DFT results

Within PBE, NiPtCo6Fe6 (space group #99) (ε_biax = +1% in the (100) plane) is found to have a volume per atom of 11.9 Å³ per atom. Experimentally, Pb0.5Sr0.5TiO3 (alloy) has an optical gap of 3.55 eV (film). Ti2PbSrO6 (space group #123) (ordered P4/mmm structure with 67% unlike-atom pairs) was studied in WC (remark: doubtful: the cell's symmetry or starting geometry may have kept it from a lower structure), where its calculated bandgap energy equals 1.49 eV. B2NP (space group #187) was studied in rev-vdW-DF2, where its elastic stiffness constant C44 equals 8.55 GPa and its ν_VRH equals 0.294. In experiments on unstrained AgAlSe2 (I-42d), the band gap is 2.55 eV. chalcopyrite silver aluminum selenide (+3% biaxial strain in (110), no Poisson relaxation) was studied in PBE+D3(BJ), where its calculated bandgap energy equals 1.06 eV. Within PBE+D3(BJ), Ga8TeSe7 (space group P3m1) (-2.4% biaxial strain in the (0001) plane) is found to have an average electron effective mass of 0.34 m₀. GaIn5N6 (space group #8) was studied in LDA, where its volume per atom equals 14.3 Å³ per atom. Mg3Cd4SeTe6 (space group Cm) was studied in optB86b-vdW, where its calculated min. direct gap equals 1.238 eV. Measurements on NbSe2 (P63/mmc) find a plasma energy of 2.71 eV (in the basal plane, from the integrated optical conductivity, on a single crystal) and a plasma energy of 1.21 eV (along c, from the integrated optical conductivity, on a single crystal). Within PBE+D3(BJ), NbSe2 (space group R-3m) is found to have a density of states within about 0.2 eV of the Fermi energy of 0.592 states/eV per atom, a mean Fermi velocity ⟨vF⟩ of 4.740 10⁵ m/s, a directionally averaged bare plasma frequency of 4.247 eV, an unscreened plasma energy in the basal plane of 4.938 eV, an unscreened plasma frequency along c of 2.309 eV and an orientationally averaged ρλ figure of merit of 14.00 10⁻¹⁶ Ω m². In the lab, BaS2 (C2/c) shows a = 9.299, b = 4.736, c = 8.993 Å (diffraction, on the paper's own axes) and a density of 3.84 g/cm³ (YbS2 type, single crystal, X-ray density, X-ray diffraction). Within PBE, barium disulfide (BaS2) (space group #15) is found to have a lattice parameter a of 9.312 Å, a unit cell dimension b of 4.808 Å, a lattice parameter c of 9.092 Å, a ρ of 3.722 g/cm3, an average distance from each atom to its closest neighbor of 2.476 Å and a lattice angle β of the conventional cell of 118.0 deg. Within PBEsol, Pd6MoZr (space group #25) (at the lattice parameters of ZrMoNi6) is found to have a calculated bandgap energy of 0.00 eV. Within vdW-DF-C09, Mg2GeO2Se2 (space group Cm) (-1.5% uniaxial strain along [010]) is found to have a hole effective mass mh* harmonically averaged over directions of 1.259 m₀. V2SrAs2 (space group #164) was studied in MACE-MPA-0 (machine-learned potential), where its wavenumber of the lowest-lying optical phonon at the Brillouin zone centre (negative if imaginary) equals 60.06 cm^-1. Within PW91, ZnMg6Se7 (space group #166) is found to have an average electron effective mass of 0.31 m₀. Within PBE0@PBE, Al2In5N7 (space group #5) is found to have a calculated bandgap energy of 2.14 eV. Within HSE06@PBE, Ge2CO6 (space group C222) (on the lattice of Si2CO6) is found to have a calculated bandgap energy of 6.12 eV. HfAl2SnO6 (space group #123) (under an applied pressure of 6 GPa) was studied in AM05, where its calculated bandgap energy equals 1.51 eV. ordered Mg0.4Zn0.6O (space group #44) (ε_biax = -2.25% in the (001) plane) was studied in PBEsol, where its longest center-to-vertex distance in the Mg coordination polyhedron equals 1.964 Å and its out-of-plane strain ε⊥ for the (001) orientation equals 3.380 %. VMoS2Se2 (space group #187) (ε_biax = +1.5% in the (0001) plane) was studied in PBE+D3(BJ), where its density of states within about 0.2 eV of the Fermi energy equals 0.403 states/eV per atom, its spin polarization near the Fermi level equals -54.11 %, its largest local spin magnetic moment μ_spin equals 0.659 μ_B, its elastic strain energy equals 5.267 meV atom⁻¹ and its average in-plane normal stress (+ tensile, − compressive) equals 3.233 GPa. Measurements on BaTiO3 (P4mm) find a formation enthalpy of -1641 kJ/mol, or -3.402 eV/atom (tetragonal). Within PBEsol, tetragonal perovskite barium titanate is found to have a formation enthalpy of -3.19 eV atom⁻¹. Within PBEsol, ordered Hg0.5Zn0.5S0.5Se0.5 (space group #156) is found to have a formation enthalpy of -0.41 eV atom⁻¹. Within LDA, rubidium hydroxide (RbOH) (space group #63) is found to have a hole effective mass mh* harmonically averaged over directions of 1.587 m₀. As measured, La2Al2O6 (R-3c) has a formation enthalpy of -3588 kJ/mol (298 K). Within PW91, lanthanum aluminate (LaAlO3) (space group #156) is found to have a formation enthalpy of -2.87 eV atom⁻¹. Within PET-OMat-S (machine-learned potential), HfVO4 (space group Pc) (-1% biaxial strain in the (001) plane) is found to have an elastic strain energy of 2.401 meV atom⁻¹ and an average in-plane normal stress (+ tensile, − compressive) of -3.530 GPa. Within r2SCAN+rVV10, PtRh2 (space group #155) is found to have a density of states within about 0.2 eV of the Fermi energy of 1.917 states/eV per atom.